Relaxed structures from a DFT study of Cd on As's site in As2Se3 (P21/c)

They can include metastable forms and reference structures, such as a clean host or a free molecule. Learned potentials proposed many of the starting structures, and made any amorphous part.

A periodic cell (As47CdSe72, charge -1), relaxed in r2SCAN+rVV10:
120
Lattice="0.1042 9.9959 12.0943 -0.1042 9.9959 -12.0943 -12.9675 9.9959 -0.0064" pbc="T T T"
Se -2.487 12.063 -10.668
Se -6.446 15.932 -10.254
As -11.393 18.027 -9.264
As -3.92 13.054 -8.955
Se -4.533 10.924 -7.984
Se -0.099 10.92 -8.026
Se -12.788 17.02 -7.522
Se -8.435 17.024 -7.524
Se -6.646 13.83 -7.258
Se -2.341 13.78 -7.292
As -1.613 11.732 -6.263
As -5.989 11.768 -6.237
As -10.323 21.77 -6.213
As -2.713 8.263 -5.917
As -11.389 18.262 -5.931
As -7.035 18.25 -5.923
Se -2.086 6.211 -4.858
Se -10.715 16.215 -4.88
Se -6.368 16.211 -4.86
Se -2.115 16.211 -4.859
Se -0.219 12.966 -4.806
Se -4.529 12.983 -4.659
Se -8.859 12.978 -4.59
Se -8.959 22.974 -4.583
Se -4.247 9.112 -4.205
Se -12.889 19.105 -4.201
Se -8.552 19.1 -4.206
Se -4.254 19.144 -4.226
As -4.834 6.998 -3.191
As -0.493 6.984 -3.201
As -9.143 16.985 -3.208
As -4.8 17.03 -3.192
As -0.56 17.016 -3.18
As -10.278 11.981 -2.875
As -5.847 11.978 -2.89
As -10.415 21.958 -2.859
As -6.036 21.993 -2.864
Cd -1.674 12.287 -2.761
Se -2.265 4.117 -1.871
Se -10.853 14.108 -1.898
Se -6.475 14.061 -1.851
Se -10.956 24.066 -1.841
Se -6.25 8.009 -1.477
Se -1.896 7.976 -1.468
Se -2.363 14.528 -1.53
Se -10.544 17.984 -1.473
Se -6.23 18.019 -1.468
Se -1.91 18.132 -1.474
Se -4.009 11.297 -1.423
Se -0.088 1.232 -1.188
Se -8.708 11.185 -1.219
Se -8.795 21.188 -1.204
Se -4.451 21.219 -1.202
Se -0.015 11.069 -1.142
As -3.793 3.278 -0.162
As -8.028 13.216 -0.159
As -12.373 13.283 -0.176
As -8.169 23.244 -0.162
As -3.748 13.312 -0.064
As -12.454 23.099 -0.114
As -4.842 6.79 0.116
As -0.506 6.769 0.145
As -9.138 16.76 0.126
As -4.81 16.813 0.138
As -0.588 16.767 0.096
As -9.185 26.731 0.129
Se -4.182 8.854 1.14
Se -8.539 8.799 1.167
Se -12.786 18.805 1.192
Se -8.52 18.814 1.185
Se -4.206 18.87 1.203
Se -12.854 28.808 1.167
Se -10.969 12.043 1.389
Se -6.665 11.956 1.435
Se -6.745 22.035 1.437
Se -2.333 12.011 1.503
Se -10.955 22.006 1.535
Se -2.045 5.946 1.85
Se -10.644 15.886 1.839
Se -6.328 15.935 1.845
Se -10.713 25.898 1.835
Se -2.082 15.97 1.853
As -6.949 8.05 2.834
As -2.628 8.073 2.829
As -11.261 17.987 2.87
As -6.946 18.035 2.853
As -2.613 18.091 2.859
As -12.354 13.047 3.132
As -8.083 12.99 3.159
As -3.764 13.006 3.198
As -12.384 23.026 3.2
As -8.133 23.041 3.175
Se -8.656 10.887 4.185
Se -4.368 10.903 4.22
Se -0.028 10.922 4.22
Se -8.678 20.917 4.19
Se -4.03 7.052 4.556
Se -12.685 16.983 4.58
Se -8.338 17.006 4.578
Se -4.012 17.048 4.578
Se -10.728 13.817 4.756
Se -6.526 13.811 4.829
Se -2.217 13.813 4.877
Se -10.834 23.811 4.892
As -5.904 11.77 5.912
As -1.552 11.768 5.923
As -10.18 21.755 5.919
As -2.634 8.267 6.165
As -11.281 18.209 6.17
As -6.957 18.244 6.178
Se -10.659 16.161 7.239
Se -6.283 16.198 7.223
Se -4.514 13.006 7.513
Se -0.155 13.001 7.519
Se -12.784 19.1 7.877
Se -8.483 19.064 7.894
As -9.075 16.943 8.895
As -1.562 11.994 9.239
Se -6.528 14.107 10.23
Se -10.466 17.971 10.618

A periodic cell (As47CdSe72, charge +1), relaxed in r2SCAN+rVV10:
120
Lattice="0.1042 9.9959 12.0943 -0.1042 9.9959 -12.0943 -12.9675 9.9959 -0.0064" pbc="T T T"
Se -2.596 11.993 -10.636
Se -6.436 15.898 -10.262
As -11.35 18.014 -9.26
As -4.031 13.011 -8.944
Se -0.143 10.814 -8.07
Se -4.731 10.873 -8.028
Se -12.737 16.949 -7.546
Se -8.429 17 -7.535
Se -2.438 13.641 -7.242
Se -6.769 13.797 -7.224
As -1.834 11.472 -6.441
As -6.171 11.689 -6.267
As -10.469 21.698 -6.167
As -2.597 8.082 -6.004
As -11.366 18.174 -5.915
As -7.039 18.212 -5.916
Se -2.084 6.058 -4.859
Se -2.015 16.047 -4.864
Se -10.68 16.126 -4.882
Se -6.415 16.149 -4.872
Se -8.968 12.944 -4.57
Se -4.759 12.922 -4.589
Se -0.707 12.293 -4.523
Se -9.073 22.926 -4.547
Se -4.231 9.068 -4.389
Se -12.909 18.948 -4.19
Se -4.186 18.986 -4.187
Se -8.561 19.06 -4.206
Cd -2.784 11.236 -3.34
As -0.487 6.828 -3.2
As -4.777 6.989 -3.195
As -9.134 16.943 -3.206
As -4.833 16.89 -3.199
As -0.46 16.899 -3.21
As -10.383 11.928 -2.848
As -6.242 11.983 -2.844
As -6.092 21.94 -2.843
As -10.438 22.013 -2.76
Se -2.339 4.034 -1.866
Se -10.973 14.056 -1.888
Se -6.701 14.1 -1.837
Se -10.826 24.183 -1.77
Se -2.068 13.812 -1.578
Se -1.895 7.938 -1.519
Se -6.197 7.981 -1.49
Se -6.218 17.923 -1.478
Se -1.893 17.896 -1.499
Se -10.564 17.96 -1.5
Se -0.158 1.166 -1.157
Se -8.804 11.185 -1.154
Se -4.527 11.172 -1.216
Se -4.535 21.144 -1.173
Se -8.822 21.19 -1.156
Se -0.618 12.005 -1.132
As -3.874 3.213 -0.154
As -12.478 13.235 -0.15
As -8.224 13.256 -0.094
As -8.143 23.244 -0.126
As -3.865 13.207 -0.018
As -4.804 6.74 0.127
As -0.511 6.745 0.114
As -9.18 16.736 0.108
As -4.826 16.698 0.125
As -0.471 16.717 0.106
As -12.206 23.537 0.123
As -9.095 26.768 0.11
Se -12.871 18.832 1.099
Se -8.463 8.824 1.177
Se -4.154 8.787 1.18
Se -8.479 18.776 1.152
Se -4.156 18.751 1.155
Se -12.811 28.767 1.159
Se -11.041 12.056 1.442
Se -6.817 12.046 1.518
Se -11.013 21.937 1.497
Se -6.766 21.991 1.473
Se -2.542 11.99 1.568
Se -2.007 5.886 1.84
Se -10.71 15.941 1.832
Se -6.346 15.856 1.843
Se -1.981 15.857 1.823
Se -10.58 25.905 1.848
As -6.904 8.016 2.848
As -6.931 17.975 2.831
As -2.566 17.976 2.805
As -11.292 18.071 2.797
As -2.599 7.985 2.863
As -12.501 12.999 3.169
As -12.477 22.922 3.225
As -8.203 23.006 3.169
As -8.226 13.039 3.266
As -3.95 12.993 3.301
Se -0.103 10.813 4.213
Se -8.806 10.899 4.221
Se -4.516 10.855 4.245
Se -8.756 20.877 4.178
Se -3.957 16.923 4.526
Se -12.652 17.002 4.531
Se -4.004 6.933 4.569
Se -8.359 16.973 4.551
Se -2.275 13.724 4.889
Se -11.013 13.769 4.916
Se -6.649 13.776 4.944
Se -10.941 23.747 4.896
As -1.633 11.667 5.926
As -10.255 21.694 5.922
As -6.005 11.706 5.973
As -6.961 18.215 6.128
As -2.586 8.104 6.189
As -11.266 18.219 6.151
Se -10.587 16.169 7.198
Se -6.226 16.199 7.212
Se -4.558 12.921 7.532
Se -0.232 12.884 7.525
Se -12.789 19.028 7.878
Se -8.442 19.077 7.863
As -9.026 16.965 8.873
As -1.642 11.899 9.264
Se -6.543 14.077 10.228
Se -10.415 17.982 10.607

A periodic cell (As47CdSe72, charge +3), relaxed in r2SCAN+rVV10:
120
Lattice="0.1042 9.9959 12.0943 -0.1042 9.9959 -12.0943 -12.9675 9.9959 -0.0064" pbc="T T T"
Se -2.525 12.037 -10.664
Se -6.442 15.872 -10.26
As -11.321 18.014 -9.283
As -3.907 13.12 -8.993
Se -0.389 10.818 -8.026
Se -4.253 10.944 -7.807
Se -12.719 16.979 -7.549
Se -8.425 16.995 -7.531
Se -6.59 13.797 -7.257
Se -2.402 13.801 -7.189
As -2.121 11.506 -6.516
As -6.057 11.791 -6.135
As -10.365 21.725 -6.131
As -2.559 8.076 -6.003
As -11.329 18.219 -5.956
As -7.027 18.214 -5.922
Se -1.962 6.07 -4.884
Se -10.714 16.176 -4.879
Se -6.409 16.157 -4.869
Se -1.984 16.103 -4.831
Se -8.929 12.962 -4.573
Se -8.914 22.99 -4.611
Se -4.691 12.933 -4.488
Se -4.273 8.99 -4.389
Se -12.869 19.042 -4.201
Se -4.18 19.002 -4.204
Se -8.554 19.076 -4.219
As -4.844 6.882 -3.252
As -0.353 6.879 -3.247
As -4.824 16.911 -3.201
As -9.13 16.969 -3.208
As -0.425 16.967 -3.187
As -10.38 11.955 -2.855
Se -1.239 12.23 -2.879
As -6.01 21.911 -2.881
As -10.282 22.027 -2.852
As -6.243 11.989 -2.833
Cd -2.774 10.059 -2.437
Se -2.286 4.048 -1.917
Se -2.372 14.033 -1.855
Se -10.957 14.076 -1.86
Se -6.703 14.106 -1.817
Se -10.805 24.162 -1.849
Se -1.9 7.715 -1.494
Se -6.163 7.94 -1.496
Se -1.878 17.935 -1.484
Se -10.547 17.994 -1.491
Se -6.212 17.954 -1.483
Se -0.131 1.168 -1.179
Se -4.451 21.147 -1.19
Se -8.753 21.186 -1.182
Se -8.831 11.191 -1.145
Se -12.932 21.302 -1.062
Se -4.729 11.179 -1.024
As -3.823 3.248 -0.213
As -12.491 13.231 -0.149
As -3.826 13.213 -0.074
As -8.241 13.264 -0.094
As -8.05 23.233 -0.142
As -12.256 23.386 -0.068
As -4.797 6.683 0.136
As -4.821 16.738 0.125
As -0.456 16.726 0.097
As -9.169 16.752 0.109
As -9.106 26.754 0.109
As -0.331 6.71 0.243
Se -12.79 28.773 1.144
Se -4.119 8.729 1.179
Se -8.444 8.808 1.166
Se -12.838 18.84 1.179
Se -8.497 18.794 1.156
Se -4.146 18.78 1.17
Se -11.111 12.043 1.511
Se -2.405 12 1.468
Se -6.84 12.063 1.523
Se -10.981 22.004 1.485
Se -6.676 21.962 1.471
Se -10.74 15.948 1.822
Se -6.337 15.892 1.846
Se -1.962 15.858 1.81
Se -10.606 25.892 1.834
Se -1.91 5.869 1.886
As -6.9 8 2.846
As -6.949 17.998 2.836
As -2.542 17.974 2.788
As -2.553 7.981 2.874
As -11.231 18.077 2.859
As -12.583 13.005 3.209
As -3.838 12.981 3.21
As -12.422 23.01 3.214
As -8.093 22.993 3.176
As -8.21 13.071 3.26
Se -8.812 10.925 4.197
Se -4.413 10.852 4.17
Se -0.039 10.881 4.17
Se -8.671 20.885 4.19
Se -3.925 16.944 4.535
Se -8.384 16.971 4.535
Se -3.964 6.93 4.568
Se -12.623 17.033 4.568
Se -2.236 13.748 4.85
Se -6.549 13.769 4.873
Se -10.842 23.779 4.873
Se -11.1 13.743 4.969
As -5.918 11.698 5.897
As -1.581 11.691 5.887
As -10.208 21.716 5.904
As -6.993 18.204 6.12
As -2.562 8.139 6.185
As -11.235 18.259 6.18
Se -10.579 16.195 7.205
Se -6.308 16.153 7.174
Se -4.498 12.914 7.487
Se -0.189 12.914 7.495
Se -12.764 19.087 7.89
Se -8.43 19.08 7.879
As -9.021 16.968 8.89
As -1.599 11.905 9.221
Se -6.467 14.05 10.203
Se -10.411 17.991 10.615

A periodic cell (As47CdSe72, charge +2, atomic moments summing to 0.7 μB), relaxed in r2SCAN+rVV10:
120
Lattice="0.1042 9.9959 12.0943 -0.1042 9.9959 -12.0943 -12.9675 9.9959 -0.0064" pbc="T T T"
Se -2.618 12.022 -10.6
Se -6.438 15.906 -10.257
As -11.326 18.018 -9.289
As -4.027 13.031 -8.883
Se -0.085 10.78 -8.142
Se -4.807 10.896 -8.039
Se -12.715 16.977 -7.545
Se -8.418 17.02 -7.527
Se -6.797 13.834 -7.204
Se -2.407 13.528 -7.126
As -1.889 11.25 -6.612
As -6.235 11.712 -6.258
As -10.417 21.728 -6.151
As -2.585 8.082 -5.967
As -11.286 18.177 -5.966
As -7.015 18.227 -5.913
Se -10.665 16.152 -4.864
Se -6.406 16.167 -4.858
Se -2.036 6.06 -4.836
Se -1.989 16.055 -4.845
Se -0.74 11.782 -4.571
Se -4.815 12.938 -4.567
Se -8.997 12.989 -4.556
Se -9.03 22.966 -4.543
Se -4.266 9.026 -4.397
Se -4.163 18.989 -4.19
Se -8.538 19.09 -4.207
Se -12.759 18.97 -4.14
Cd -2.993 11.235 -3.316
As -0.515 6.855 -3.151
As -4.809 6.955 -3.192
As -4.82 16.906 -3.185
As -0.436 16.934 -3.2
As -9.099 16.978 -3.193
As -10.415 11.968 -2.832
As -6.35 12.023 -2.817
As -10.4 22.03 -2.77
As -6.084 21.952 -2.833
Se -10.988 14.1 -1.873
Se -2.348 4.055 -1.842
Se -6.744 14.157 -1.828
Se -10.861 24.184 -1.783
Se -2.063 13.674 -1.678
Se -6.196 7.979 -1.485
Se -1.915 7.972 -1.5
Se -1.885 17.911 -1.494
Se -10.535 17.986 -1.491
Se -6.2 17.951 -1.466
Se -4.664 11.167 -1.164
Se -0.163 1.198 -1.131
Se -8.831 11.23 -1.134
Se -0.604 11.901 -1.139
Se -8.818 21.213 -1.143
Se -4.539 21.166 -1.146
As -3.889 3.241 -0.132
As -3.872 13.206 -0.054
As -12.492 13.274 -0.136
As -8.253 13.309 -0.076
As -8.146 23.277 -0.124
As -4.799 6.742 0.137
As -0.499 6.777 0.127
As -4.811 16.724 0.139
As -0.46 16.714 0.093
As -9.157 16.769 0.127
As -12.242 23.498 0.096
As -9.091 26.784 0.104
Se -12.872 18.865 1.112
Se -12.798 28.764 1.14
Se -8.452 8.837 1.176
Se -4.144 8.788 1.194
Se -8.462 18.814 1.163
Se -4.13 18.777 1.164
Se -11.031 12.104 1.45
Se -2.554 12.01 1.548
Se -6.828 12.098 1.521
Se -11.017 21.959 1.507
Se -6.771 22.04 1.487
Se -1.988 5.889 1.842
Se -1.959 15.868 1.826
Se -10.705 15.974 1.833
Se -10.578 25.902 1.834
Se -6.333 15.891 1.858
As -6.894 8.03 2.847
As -6.929 18.006 2.847
As -2.522 18.001 2.789
As -11.282 18.103 2.802
As -2.586 7.98 2.875
As -12.501 13.016 3.181
As -12.489 22.95 3.23
As -8.225 23.051 3.176
As -3.95 13.023 3.295
As -8.218 13.085 3.279
Se -0.107 10.842 4.224
Se -8.797 10.935 4.215
Se -4.509 10.882 4.236
Se -8.769 20.919 4.186
Se -12.636 17.026 4.534
Se -8.372 16.997 4.548
Se -3.921 16.978 4.529
Se -3.98 6.901 4.577
Se -2.274 13.748 4.888
Se -10.956 23.782 4.903
Se -11.043 13.783 4.952
Se -6.63 13.801 4.951
As -1.645 11.687 5.934
As -10.275 21.728 5.931
As -5.991 11.725 5.974
As -6.974 18.229 6.13
As -2.567 8.096 6.186
As -11.261 18.251 6.158
Se -10.578 16.202 7.202
Se -6.261 16.2 7.208
Se -4.548 12.936 7.543
Se -0.247 12.901 7.541
Se -12.792 19.061 7.879
Se -8.438 19.106 7.871
As -9.022 16.994 8.882
As -1.652 11.918 9.287
Se -6.541 14.092 10.229
Se -10.412 18.01 10.614

A periodic cell (As23CdSe36, charge +1), relaxed in r2SCAN+rVV10 with forces of up to 0.13 eV/Å left:
60
Lattice="0 9.9959 0 0.1042 0 12.0943 12.9675 0 0.0064" pbc="T T T"
As 3.754 6.784 0.132
As 8.082 6.788 0.144
As 12.344 6.794 0.159
Se 4.409 8.824 1.185
Se 8.73 8.822 1.209
Se 0.015 8.776 1.281
Se 6.33 2.075 1.407
Se 2.087 1.719 1.538
Se 10.575 1.985 1.592
Se 6.548 5.908 1.839
Se 2.268 5.918 1.858
Se 10.847 5.893 1.874
As 1.647 8.003 2.893
As 5.964 8.015 2.854
As 10.271 7.999 2.897
As 0.55 2.856 3.104
As 4.935 3.055 3.189
As 9.109 3.02 3.257
Se 12.918 0.755 4.105
Se 4.396 0.915 4.19
Se 8.476 0.866 4.17
Se 8.874 6.935 4.599
Se 0.254 6.96 4.597
Se 4.562 7.007 4.584
Se 2.117 3.71 4.743
Se 10.742 3.681 4.903
Se 6.453 3.841 4.894
As 11.383 1.545 5.803
As 2.775 1.695 5.866
As 7.018 1.719 5.885
As 10.328 8.115 6.179
As 1.615 8.233 6.192
As 5.952 8.237 6.186
Se 2.279 6.184 7.217
Se 10.95 6.095 7.302
Se 6.623 6.217 7.272
Se 12.795 2.605 7.422
Se 4.12 2.933 7.502
Se 8.482 3.015 7.495
Se 0.09 9.05 7.928
Se 4.434 9.093 7.894
Se 8.815 9.081 7.858
Cd 10.806 2.008 8.926
As 12.51 6.945 8.949
As 3.835 6.982 8.899
As 8.191 7.011 8.938
As 2.708 1.983 9.271
As 7.119 2.011 9.257
Se 2.131 4.229 10.021
Se 6.611 4.123 10.254
Se 11.296 4.16 10.6
Se 2.442 8.01 10.631
Se 6.793 8.035 10.646
Se 11.125 8.06 10.644
Se 8.995 1.264 10.743
Se 4.376 1.268 10.884
Se 0.678 1.432 11.843
As 0.513 3.816 11.765
As 5.021 3.312 11.934
As 9.498 3.281 12.066

A periodic cell (As47CdSe72, charge +3), relaxed in r2SCAN+rVV10:
120
Lattice="0.1042 9.9959 12.0943 -0.1042 9.9959 -12.0943 -12.9675 9.9959 -0.0064" pbc="T T T"
Se -2.5 11.942 -10.626
Se -6.445 15.843 -10.244
As -11.331 17.991 -9.289
As -3.936 12.949 -8.89
Se -0.332 10.765 -7.983
Se -4.461 10.836 -7.855
Se -12.754 16.988 -7.557
Se -8.434 16.983 -7.537
Se -6.647 13.743 -7.242
Se -2.357 13.774 -7.244
As -6.027 11.682 -6.191
As -1.545 11.782 -6.168
As -10.271 21.515 -6.16
As -2.573 8.157 -5.971
As -11.35 18.192 -5.954
As -7.023 18.197 -5.94
Se -12.727 23.204 -5.179
Se -2.014 6.097 -4.905
Se -10.733 16.135 -4.91
Se -6.398 16.144 -4.883
Se -2.041 16.146 -4.856
Se -4.62 12.859 -4.552
Se -9.003 12.958 -4.638
Se -8.949 22.85 -4.591
Se -4.168 9.069 -4.247
Se -12.859 19.016 -4.156
Se -8.545 19.039 -4.216
Se -4.214 19.027 -4.198
As -0.364 6.822 -3.28
As -4.806 6.925 -3.222
As -9.136 16.917 -3.235
As -4.831 16.919 -3.207
As -0.467 16.96 -3.208
As -10.398 11.94 -2.897
As -6.191 11.984 -2.915
As -5.973 21.913 -2.865
As -10.297 21.935 -2.787
Cd -2.565 10.096 -2.19
Se -0.853 12.21 -2.069
Se -2.278 4.012 -1.9
Se -2.382 13.976 -1.874
Se -10.979 14.069 -1.909
Se -6.689 14.106 -1.899
Se -10.843 24.097 -1.841
Se -1.91 7.621 -1.49
Se -6.174 7.937 -1.477
Se -10.544 17.93 -1.504
Se -6.24 17.933 -1.486
Se -1.896 17.951 -1.492
Se -0.115 1.15 -1.194
Se -8.82 11.201 -1.188
Se -8.688 21.148 -1.188
Se -4.415 21.132 -1.191
Se -4.74 11.195 -1.057
As -3.775 3.203 -0.152
As -12.497 13.236 -0.2
As -8.223 13.286 -0.17
As -3.905 13.264 -0.096
As -8.038 23.201 -0.132
As -12.408 23.397 -0.145
As -4.822 6.649 0.134
As -9.154 16.719 0.114
As -4.84 16.721 0.122
As -0.501 16.733 0.105
As -9.126 26.725 0.097
As -0.341 6.666 0.225
Se -12.836 18.82 1.104
Se -12.8 28.774 1.15
Se -4.131 8.7 1.168
Se -8.469 8.776 1.159
Se -8.524 18.773 1.162
Se -4.199 18.77 1.171
Se -11.172 21.96 1.29
Se -2.465 12.009 1.387
Se -11.111 12.025 1.476
Se -6.828 12.096 1.475
Se -6.658 21.947 1.463
Se -10.726 15.92 1.839
Se -2.003 15.876 1.83
Se -10.632 25.866 1.823
Se -1.903 5.834 1.886
Se -6.343 15.88 1.862
As -6.907 7.978 2.832
As -6.935 18.007 2.829
As -2.583 18.002 2.8
As -11.244 18.065 2.82
As -2.549 7.957 2.854
As -12.729 12.87 3.067
As -12.567 22.943 3.136
As -3.832 12.986 3.191
As -8.096 22.957 3.165
As -8.132 13.076 3.259
Se -4.401 10.845 4.137
Se -0.126 10.813 4.122
Se -8.716 10.896 4.13
Se -8.735 20.854 4.152
Se -3.98 6.95 4.557
Se -12.623 17.008 4.557
Se -8.353 17.005 4.563
Se -3.953 17.008 4.575
Se -10.925 23.729 4.73
Se -2.212 13.733 4.818
Se -6.507 13.768 4.897
Se -11.193 13.61 5.032
As -10.273 21.703 5.845
As -5.859 11.683 5.904
As -1.608 11.665 5.878
As -6.973 18.265 6.136
As -2.6 8.186 6.172
As -11.24 18.263 6.158
Se -10.563 16.212 7.197
Se -6.265 16.22 7.189
Se -4.466 12.927 7.491
Se -0.198 12.889 7.468
Se -12.754 19.078 7.886
Se -8.433 19.104 7.894
As -9.005 16.984 8.886
As -1.595 11.88 9.214
Se -6.475 14.046 10.2
Se -10.425 17.97 10.609

A periodic cell (As23CdSe36, charge +3), relaxed in r2SCAN+rVV10 with forces of up to 0.15 eV/Å left:
60
Lattice="0 9.9959 0 0.1042 0 12.0943 12.9675 0 0.0064" pbc="T T T"
As 3.918 6.969 0.043
As 12.489 6.982 0.022
As 0.749 3.665 0.069
As 8.131 6.799 0.152
Se 0.039 9.053 1.059
Se 8.784 8.831 1.243
Se 4.585 8.979 1.179
Se 2.099 2.268 1.528
Se 10.49 2.034 1.626
Se 6.238 2.221 1.563
Se 11.066 5.966 1.716
Se 2.315 6.131 1.67
Se 6.575 5.951 1.826
As 1.726 8.258 2.604
As 10.4 7.992 2.823
As 6.035 8.069 2.856
As 0.593 3.106 3.285
As 4.823 3.206 3.3
As 9.131 3.023 3.417
Se 0.322 0.824 4.018
Se 8.282 0.885 4.156
Se 4.244 1.059 4.26
Se 0.487 7.082 4.389
Se 9.069 6.765 4.492
Se 4.544 6.986 4.534
Se 2.04 3.929 5.033
Se 6.413 3.87 4.995
Se 10.847 3.311 5.154
As 11.312 0.978 5.392
As 2.081 8.173 5.797
As 6.885 1.726 5.949
As 2.775 1.884 6.03
As 10.468 7.877 6.096
As 6.043 8.171 6.105
Se 11.091 5.951 7.343
Se 6.605 6.147 7.271
Se 2.256 6.366 7.319
Se 12.391 1.178 7.641
Se 8.418 2.823 7.633
Se 4.181 3.15 7.614
Se 8.777 8.901 7.626
Se 0.553 9.07 7.819
Se 4.606 9.219 7.781
As 8.202 6.908 8.91
As 3.988 7.18 8.886
Cd 10.052 0.94 8.992
As 12.496 7.013 8.958
As 6.775 2.064 9.337
As 2.751 2.219 9.359
Se 11.071 3.461 10.311
Se 6.492 4.231 10.303
Se 2.254 4.378 10.31
Se 11.059 8.148 10.515
Se 6.878 8.039 10.596
Se 2.632 8.244 10.582
Se 4.281 1.387 11.036
Se 8.339 1.142 11.075
Se 12.646 1.888 11.064
As 9.282 3.179 12.061
As 4.95 3.468 12.058

A periodic cell (As23CdSe36, charge +3), relaxed in r2SCAN+rVV10 with forces of up to 0.18 eV/Å left:
60
Lattice="0 9.9959 0 0.1042 0 12.0943 12.9675 0 0.0064" pbc="T T T"
As 3.75 6.874 0.149
As 8.048 6.792 0.17
As 12.583 6.776 0.297
Se 8.776 8.803 1.223
Se 4.364 8.919 1.215
Se 0.07 8.856 1.31
Se 10.622 1.982 1.455
Se 6.287 2.285 1.477
Se 2.043 1.782 1.722
Se 2.176 5.957 1.841
Se 10.96 5.887 1.869
Se 6.49 5.997 1.873
As 10.347 8.004 2.879
As 1.701 8.064 2.925
As 5.953 8.128 2.866
As 0.239 2.781 3.095
As 9.129 3.069 3.144
As 4.997 3.293 3.272
Se 4.41 1.097 4.135
Se 12.661 0.741 4.207
Se 8.646 0.955 4.215
Se 0.292 7.027 4.642
Se 8.929 7.027 4.612
Se 4.553 7.121 4.605
Se 10.733 3.871 4.787
Se 6.641 3.973 4.902
Se 1.729 3.611 5.072
As 7.157 1.862 5.923
As 11.403 1.86 5.921
As 2.951 1.608 5.961
As 10.423 8.162 6.157
As 1.641 8.352 6.187
As 5.94 8.367 6.19
Se 0.267 3.215 6.908
Se 11.007 6.16 7.313
Se 2.313 6.339 7.25
Se 6.634 6.344 7.262
Se 4.216 3.012 7.483
Se 8.565 3.042 7.582
Se 8.839 9.172 7.819
Se 4.453 9.237 7.925
Se 0.128 9.156 8.02
As 12.622 6.966 8.925
As 3.877 7.123 8.94
As 8.193 7.081 8.938
As 7.014 2.126 9.218
As 2.807 2.064 9.267
Cd 10.676 0.289 9.625
Se 11.437 3.002 9.945
Se 2.188 4.304 9.99
Se 6.557 4.264 10.231
Se 11.119 7.836 10.691
Se 2.45 8.12 10.658
Se 6.811 8.102 10.66
Se 4.402 1.39 10.95
Se 8.493 1.277 11.013
As 0.347 3.742 11.4
As 9.696 3.245 11.739
Se 0.819 1.464 11.904
As 5.002 3.482 11.943

A periodic cell (As23CdSe36, charge +3), relaxed in HSE06:
60
Lattice="0 9.9959 0 0.1042 0 12.0943 12.9675 0 0.0064" pbc="T T T"
As 8.15 6.764 0.139
As 3.817 6.871 0.095
As 12.689 6.781 0.222
Se 4.477 8.901 1.142
Se 8.866 8.785 1.17
Se 0.131 8.906 1.157
Se 10.588 2.155 1.413
Se 6.201 2.149 1.497
Se 1.948 2.162 1.529
Se 11.104 5.934 1.836
Se 6.584 5.996 1.811
Se 2.27 6.076 1.807
As 10.466 8.028 2.799
As 6.005 8.097 2.812
As 1.738 8.186 2.822
As 9.196 3.222 3.087
As 0.454 3.112 3.211
As 4.831 3.151 3.223
Se 12.73 0.938 4.022
Se 4.24 1.03 4.176
Se 8.865 1.051 4.232
Se 9.099 6.97 4.516
Se 0.388 7.109 4.537
Se 4.591 7.079 4.502
Se 6.524 3.853 4.813
Se 1.958 3.814 4.945
Se 10.695 3.857 4.867
As 10.97 1.565 5.518
As 2.774 1.804 5.928
As 7.062 1.839 5.894
As 10.57 8.058 6.094
As 1.767 8.312 6.146
As 5.973 8.256 6.116
Se 11.188 6.085 7.241
Se 6.619 6.215 7.174
Se 2.397 6.269 7.193
Se 4.207 3.036 7.478
Se 8.423 2.937 7.555
Se 8.845 8.941 7.668
Se 4.523 9.136 7.842
Se 0.21 9.082 7.873
As 8.204 6.895 8.829
As 12.789 6.933 8.842
As 3.945 7.051 8.876
As 6.902 2.01 9.213
As 2.819 2.092 9.232
Se 11.88 2.152 9.2
Cd 10.309 0.013 9.647
Se 10.795 4.005 10.132
Se 6.47 4.13 10.215
Se 2.282 4.213 10.228
Se 11.212 7.679 10.574
Se 6.929 7.982 10.576
Se 2.544 8.077 10.579
Se 4.319 1.293 10.928
Se 8.395 1.226 11.029
Se 0.2 1.345 11.038
As 9.286 3.283 11.886
As 0.804 3.448 11.978
As 4.953 3.357 11.951

A periodic cell (As23CdSe36, charge +2, net moment 1 μB), relaxed in HSE06 with forces of up to 0.12 eV/Å left:
60
Lattice="0 9.9959 0 0.1042 0 12.0943 12.9675 0 0.0064" pbc="T T T"
As 0.787 3.601 0.074
As 12.56 6.806 0.12
As 3.896 6.863 0.118
As 8.213 6.783 0.173
Se 0.148 8.895 1.094
Se 8.896 8.819 1.196
Se 4.568 8.89 1.174
Se 2.075 2.157 1.511
Se 6.198 2.198 1.546
Se 10.394 2.089 1.586
Se 6.661 5.984 1.85
Se 11.072 5.951 1.827
Se 2.369 6.062 1.818
As 10.492 8.042 2.82
As 6.094 8.087 2.849
As 1.742 8.176 2.759
As 0.572 3.048 3.215
As 9.017 3.094 3.323
As 4.763 3.183 3.258
Se 0.116 0.826 3.949
Se 8.237 0.965 4.101
Se 4.225 1.039 4.209
Se 9.13 6.974 4.536
Se 0.425 7.097 4.513
Se 4.673 7.09 4.552
Se 10.729 3.485 4.993
Se 1.998 3.843 4.971
Se 6.297 3.893 4.97
As 11.233 1.206 5.431
As 2.724 1.8 5.948
As 6.83 1.761 5.879
As 1.829 8.248 6.126
As 10.56 8.019 6.16
As 6.069 8.268 6.157
Se 2.473 6.236 7.214
Se 6.745 6.248 7.242
Se 11.125 6.011 7.291
Se 12.359 1.65 7.497
Se 8.278 2.932 7.555
Se 4.09 3.018 7.577
Se 8.911 8.978 7.716
Se 4.589 9.131 7.865
Se 0.352 8.961 7.956
Cd 10.108 1.271 8.791
As 12.633 6.849 8.949
As 4.017 7.043 8.889
As 8.304 6.96 8.929
As 6.78 2.046 9.3
As 2.742 2.09 9.359
Se 2.273 4.242 10.299
Se 6.416 4.178 10.268
Se 11.042 3.629 10.419
Se 11.222 7.916 10.59
Se 2.613 8.041 10.594
Se 6.945 7.986 10.631
Se 8.438 1.187 10.938
Se 4.305 1.319 11.014
Se 12.536 1.937 11.049
As 9.221 3.216 12.015
As 4.917 3.396 12.026
